Q: What does DFT (LDA) give for L12 MgAg₃?
A: The volume is 16.3 Å^3/atom.
Experiment gives it a volume of 17.34 Å³/atom (diffraction).

Q: What does DFT-PBEsol give for AlCu (R-3m, rhombohedral)?
A: The near-Fermi-level density of states (DOS, window half-width ≈ 0.2 eV) is 0.312 states/eV per atom, the G_VRH is 49.24 GPa, the Hill-averaged Young's modulus is 129.3 GPa, the C11 is 161.1 GPa, the C12 is 86.93 GPa and the C13 is 80.30 GPa.
As measured, AlCu (body-centred orthorhombic) has a Young's modulus of 138 GPa.